half-Heusler TiCoSn by DFT-r2SCAN -> volume per atom 17 Å³/atom; vs experimental value: volume = 18.08 Å³/atom (diffraction)
alpha-Mg3Bi2 in P-3m1 by vdW-DF3-opt2 -> K_0 38 GPa; vs experimental value: bulk modulus = 37 GPa (trigonal CaAl2Si2-type, 300 K, equation of state fit to powder XRD)
Fe2MnSi in Fm-3m by revPBE+D3 -> formation energy per atom -0.5 eV/atom
Pb4V2O4(Se2O5)(SeO3)4 in Fdd2 by vdW-DF2 -> calculated direct band gap 2.20 eV
demicheleite-(Br) (BiSBr) in Pnma by r2SCAN0 -> formation energy per atom -0.6 eV/atom; vs experimental value: formation enthalpy = -168 kJ/mol (give or take 0.02, at 298 K, from decomposition pressures)
orthorhombic diantimony triselenide by revPBE+D3 -> length of lattice vector a 11.403 angstrom, lattice parameter b 3.966 angstrom, cell parameter along the c axis 11.247 angstrom; vs experimental value: a = 11.741, b = 3.962, c = 11.585 Å (orthorhombic, 40 K, Pnma setting, powder XRD, on the paper's own axes)
Nb2AlC MAX phase in P63/mmc by r2SCAN+D3 -> elastic stiffness constant C33 322 GPa, elastic stiffness constant C44 153 GPa, elastic stiffness constant C66 113 GPa
rock-salt sodium bromide in #225 by PET-OMATPES (a learned potential that was trained on r2SCAN), at its own relaxed structure and not DFT's -> formation energy per atom -1.8 eV/atom; vs experimental value: formation enthalpy = -361 kJ/mol (cubic, 298 K)
XA-type Fe2CoSi by optB86b-vdW -> volume per atom 11 Å³/atom
Cs2ZnGe3Se8 in #19, structure relaxed with r2SCAN+rVV10 by G0W0 from HSE06 -> calculated direct band gap 3.06 eV; vs experimental value: band gap = 2.31 eV (orthorhombic)
zircon-type yttrium(III) phosphate by RPBE -> volume per atom 13 Å³/atom; vs experimental value: volume = 11.90 Å³/atom (diffraction)
Pd3Pb in Pm-3m by B3LYP -> formation energy per atom -0.4 eV/atom; vs experimental value: formation enthalpy = -118.4 kJ/mol (high-temperature direct synthesis calorimetry)
rock-salt CaO in Fm-3m by vdW-DF2 -> transverse optical phonon frequency at the Γ point 263 cm⁻¹; vs experimental value: zone-centre TO phonon = 295 cm⁻¹
spinel CoCr2O4 in Fd-3m by rVV10 -> net spin moment 0.0 μB/atom; vs experimental value: net moment = 0.0114 μB/atom (the net moment of a conical spiral, on a single crystal)
alpha-anhydrous cadmium sulfate by DFT-HSE06 -> volume per atom 13 Å³/atom; vs experimental value: volume = 12.12 Å³/atom (diffraction)
jeppeite (potassium hexatitanate) by revPBE -> length of lattice vector a 15.985 angstrom, lattice parameter b 3.836 angstrom, cell parameter along the c axis 9.304 angstrom, β 100.70 degrees